formula; space group; case; method; atomic volume [Å³ per atom]; measured
Al6 Cu4 La1; Pbam, no. 55; -; r²SCAN; 16; -
Pd1 Y2 Zn1; Amm2, no. 38; -; r²SCAN; 23; -
ScTi4N6; Cmcm; -; r²SCAN; 10; -
Mn1 Mo1 V4; P4/mmm, no. 123; -; r2SCAN+rVV10; 13; -
Ag3 Hf20 Lu1 Sn12; P-31m, no. 162; spin polarization neglected; r²SCAN; 21; -
Hg1 La3; P63/mmc, no. 194; -; r²SCAN; 32; -
Ga2 Ni3 O8 Ti1; R-3m, no. 166; -; r²SCAN; 10; -
Bi7 Lu8 Nb1 O32; C2, no. 5; -; r2SCANh; 12; -
Hf1 Lu3 N4; Cmmm, no. 65; -; r²SCAN; 13; -
L12 NbRh3; -; -; r²SCAN; 14; volume 14.43 Å³/atom (diffraction)
Er1 O6 Pr3; R-3, no. 148; -; r²SCAN; 17; -
K2 Mg1 S4 Sn1; I-4, no. 82; -; r2SCAN+rVV10; 27; -